Computed values

| Formula | Symmetry | Method | Volume [Å³/atom] | experimental value |
|---|---|---|---|---|
| hexagonal Ca₂LaNi₆Zn₉ | P6/mmm | DFT (r2SCAN) | 15.6 | - |
| Pt2CuZn | Fm-3m | DFT (r2SCAN) | 13.7 | - |
| NaBa3Ir2O9 | P63/mmc | DFT (r2SCAN) | 14.5 | volume 14.50 Å³/atom (diffraction) |
| tetragonal Ni₅GeP | P4/mmm | DFT (r2SCAN) | 11.3 | - |
| orthorhombic YZn₃ | Cmcm | DFT (r2SCAN) | 18.0 | YZn3 (Pnma): volume 18.62 Å³/atom (diffraction) |
| monoclinic Pm₅SmN₆ | C2/m | DFT (r2SCAN) | 16.5 | - |
| Ca4Th3UN8 | R-3m | DFT (r2SCAN) | 16.3 | - |
| tetragonal Rb₂MoOF₅ | I4mm | r²SCAN+U | 18.3 | - |
| Ti3NiN | Cmcm | DFT (r2SCAN) | 12.7 | - |
| triclinic V(PO₄)F | P1̄ | r²SCAN+U | 11.0 | - |
| orthorhombic Hf₃Se | Cmcm | DFT (r2SCAN) | 20.0 | - |
| Ca3Ni2P3 | Cmcm | DFT (r2SCAN) | 18.2 | - |